Compound & Space group & Case & Method & Result & measured \\
\hline
Zr$_3$Cu$_4$Si$_2$ & P31m & As dopant on a Si site, 1 in 6 & PBE & a-axis length 6.397 Å; lattice constant c 3.997 Å; average nearest-neighbor distance at the 3-coordinate dopant site 2.532 Å; change in cell volume per atom 0.403 % & - \\
tetragonal PbTiO3 & P4mm & N substituting for O (1-fold site), under +0.5% of biaxial strain in the (001) plane, 5.56% N & PBE & a-axis length 3.861 Å; lattice constant c 4.684 Å; mean nearest-neighbor distance d$_{NN}$ of the dopant site 1.823 Å; change in cell volume per atom -0.826 % & - \\
CdSbS$_2$Br & C2/m & - & PBEsol & a-axis length 12.85 Å; lattice parameter b 3.924 Å; lattice constant c 9.484 Å & a = 12.938 Å (293.15 K, X-ray diffraction, on the paper's own axes) \\
GaAl$_2$N$_3$ & Pmmm & - & PBE & a-axis length 2.927 Å; lattice parameter b 4.142 Å; lattice constant c 8.791 Å & - \\
L12 Pt$_3$In & Pm-3m & Ag dopant on an In site, 1 in 8 & PBEsol & a-axis length 3.982 Å; average nearest-neighbor distance at the 12-coordinate dopant site 2.813 Å; change in cell volume per atom -0.429 % & - \\
Li$_2$PbIn & P4/mmm & - & PBE & a-axis length 4.927 Å; lattice constant c 3.504 Å & - \\
ordered In$_{0.5}$Al$_{0.5}$P & I-4m2 & Fe dopant on an Al site, 1 in 8 & PBE & a-axis length 8.091 Å; lattice constant c 11.44 Å; average nearest-neighbor distance at the 4-coordinate dopant site 2.371 Å; change in cell volume per atom -0.489 % & - \\
In$_2$AsBi & - & 2D slab & r²SCAN & a-axis length 4.532 Å; thickness excluding van der Waals radii 3.615 Å & - \\
ordered Si$_{0.5}$Sn$_{0.5}$ & Pmma & - & PBEsol & a-axis length 4.169 Å; lattice parameter b 4.248 Å; lattice constant c 6.025 Å; D$_{calc}$ 4.570 g/cc; mean nearest-neighbour (NN) spacing 2.511 Å; minimum interatomic distance excluding H atoms 2.430 Å & - \\
Ag$_2$InGaO$_4$ & P-6m2 & N dopant on an O site (site 2 of 4), 12.5% N & PBE & a-axis length 3.191 Å; lattice constant c 25.29 Å; average nearest-neighbor distance at the 4-coordinate dopant site 2.069 Å; change in cell volume per atom 0.342 % & - \\
Ba$_2$SrTi$_3$O$_9$ & P4mm & Cl dopant on an O site (site 6 of 6), 5.56% Cl & PBEsol & a-axis length 3.956 Å; lattice constant c 12.33 Å; mean nearest-neighbor distance d$_{NN}$ of the dopant site 2.359 Å; change in cell volume per atom 3.159 % & - \\
NbW & Cmmm & - & LDA & a-axis length 3.186 Å; lattice parameter b 4.493 Å; lattice constant c 4.517 Å; D$_{calc}$ 14.21 g/cc; mean nearest-neighbour (NN) spacing 2.754 Å; separation of the closest pair of atoms 2.754 Å & - \\